formula  space group  case  functional  K_0 [GPa]  measured
Hf₂CN  P4/mmm  -  DFT-PBE  251  -
WRe₃  P4/mmm  -  DFT-PBEsol  369  -
CTiO₄  F4̄3m  -  DFT-PBEsol  139  -
La₂BiFeO₆  R3̄  -  MACE-MPA-0 (machine-learned potential)  93  -
InGaAlN3  I4mm  -  SevenNet-0 (machine-learned potential)  165  -
Pb₂TiMnO₆  P4/mmm  -  SevenNet-l3i5 (machine-learned potential)  155  -
cubic SrZrO₃  -  -  DFT-PBE  153  SrZrO3 (Pnma): bulk modulus 157 GPa (powder, quoted from McKnight et al. and Knight and Bull)
HfMnW  Imma  -  SevenNet-0 (machine-learned potential)  164  -
SnPbSi₆  R3m  -  PET-OMAD-S (machine-learned potential)  68  -
Ir₂Sb  Fm3̄m  -  AM05  221  -
Cd₂Mg₃S₃Se₂  R3m  -  MACE-MPA-0 (machine-learned potential)  48  -
Ag5CuGe2  Pm  -  PET-MAD-S 1.6 (machine-learned potential)  94  -
Rb₂AgInBr₆  Fm3̄m  in the Cs₂AgInBr₆ lattice  PET-OMAD-S (machine-learned potential)  24  -
KEuAu₂As₂  P3̄m1  -  PET-OMat-S (machine-learned potential)  41  -
Ba₂PbSnO₆  P4/mmm  -  SevenNet-0 (machine-learned potential)  115  -
rock-salt CsF  -  -  DFT-PBE  21  bulk modulus 23.5 GPa (rock-salt)
Hg4ZnSeTe4  I-4  -  SevenNet-l3i5 (machine-learned potential)  37  -
layered perovskite Rb₂MgF₄  -  -  PET-MAD-S 1.6 (machine-learned potential)  46  -
H₂CdSnO₄  Pm  -  MACE-MPA-0 (machine-learned potential)  96  -
Tl₂O₃  R3̄c  -  DFT (LDA)  130  Tl2O3 (cubic bixbyite-type, Ia-3): bulk modulus 156 GPa (300 K, high-pressure angle-dispersive powder XRD)
fcc Ru  -  -  DFT-PBE  309  Ru (P63/mmc): bulk modulus 320.8 GPa (300 K)
PdPtCo2O4  P2/m  -  PET-MAD-S 1.6 (machine-learned potential)  240  -
WMo₂N₃  P6₃/mmc  -  PET-MAD-S 1.6 (machine-learned potential)  308  -
B₆P₅As  Cm  -  GFN1-xTB (tight binding)  161  -